Simulation summary

Calculations on Nb₂Ti (P-3m1, No. 164) (on the lattice of TiW2) with GGA-PBEsol yield a single-crystal elastic constant C13 of 178.8 GPa, a single-crystal elastic constant C33 of 300.9 GPa, a single-crystal elastic constant C44 of 54.84 GPa, an unscreened plasma energy averaged over polarisation directions of 5.502 eV, an intraband plasma frequency ω_p (E ∥ ab) of 5.023 eV and an ω_p ∥ c of 6.354 eV.
Calculations on AgAuSn (R3m) with GGA-PBEsol yield a single-crystal elastic constant C13 of 90.78 GPa, a single-crystal elastic constant C33 of 153.3 GPa, a single-crystal elastic constant C44 of 36.45 GPa, a Hill-averaged Poisson ratio of 0.400, a longitudinal sound velocity v_l (polycrystalline) of 3.103 km s⁻¹ and an isotropic aggregate V_S of 1.266 km s⁻¹.
With GGA-PBEsol, we obtain for Na3As-type lithium phosphide a single-crystal elastic constant C13 of 3.63 GPa, a single-crystal elastic constant C33 of 106.3 GPa, a single-crystal elastic constant C44 of 25.55 GPa, a Hill-averaged Poisson ratio of 0.164, a longitudinal sound velocity v_l (polycrystalline) of 7.673 km s⁻¹ and an isotropic aggregate V_S of 4.865 km s⁻¹.
With GGA-PBEsol, we obtain for potassium azide (KN₃) (R-3m, No. 166) a single-crystal elastic constant C13 of 16.31 GPa, a single-crystal elastic constant C33 of 50.76 GPa, a single-crystal elastic constant C44 of 2.87 GPa, a Hill-averaged Poisson ratio of 0.381, a longitudinal sound velocity v_l (polycrystalline) of 3.826 km s⁻¹ and an isotropic aggregate V_S of 1.677 km s⁻¹.
Calculations on CHfPTi (P4/mmm, No. 123) with r²SCAN yield a single-crystal elastic constant C13 of 62.50 GPa, a single-crystal elastic constant C33 of 462.3 GPa, a single-crystal elastic constant C44 of 97.81 GPa, a Hill-averaged Poisson ratio of 0.216, a longitudinal sound velocity v_l (polycrystalline) of 6.608 km s⁻¹ and an isotropic aggregate V_S of 3.978 km s⁻¹.
With GGA-PBEsol, we obtain for wurtzite beryllia (at 3 GPa) a single-crystal elastic constant C13 of 97.44 GPa, a single-crystal elastic constant C33 of 491.6 GPa, a single-crystal elastic constant C44 of 138.8 GPa, a Hill-averaged Poisson ratio of 0.221, a longitudinal sound velocity v_l (polycrystalline) of 11.96 km s⁻¹ and an isotropic aggregate V_S of 7.157 km s⁻¹. In experiments on BeO (P63mc) at ambient pressure, the C13 is 82 GPa (from X-ray data), the Poisson's ratio is 0.252 (ceramic, 99.5% pure, density 2.86 g/cm3, acoustic microscopy pulse echo), the longitudinal speed of sound is 12.16 km/s (298 K) and the transverse speed of sound is 7.03 km/s (ceramic, Thermalox grade, sample density 2.84 g/cm3). In experiments on BeO (wurtzite (bromellite), P63mc) at ambient pressure, the C44 is 152 GPa (measured values adjusted to 0 K). In experiments on BeO (wurtzite, P63mc) at ambient pressure, the C33 is 491.6 GPa (298 K, ultrasonic).
With GGA-PBEsol, we obtain for CHfMoN (P3m1, No. 156) a single-crystal elastic constant C13 of 119.6 GPa, a single-crystal elastic constant C33 of 768.5 GPa, a single-crystal elastic constant C44 of 151.4 GPa, an unscreened plasma energy averaged over polarisation directions of 3.526 eV, an intraband plasma frequency ω_p (E ∥ ab) of 4.228 eV and an ω_p ∥ c of 1.238 eV.
With PBE+D3(BJ), we obtain for 2H-tin(IV) sulfide (-2% biaxial strain in the (0001) plane) a single-crystal elastic constant C13 of 14.30 GPa, a single-crystal elastic constant C33 of 33.16 GPa, a single-crystal elastic constant C44 of 9.64 GPa, an energy relative to the unstrained structure of 9.113 meV per atom, a direction-averaged in-plane stress σ_ip (positive for tension) of -3.218 GPa and a Hill-averaged Poisson ratio of 0.252. As measured, unstrained SnS2 (2H (also labelled 1T), trigonal berndtite, P-3m1) has a C33 of 39 GPa (single crystal, 295 K, rho*v_L^2 from time-domain Brillouin scattering velocity).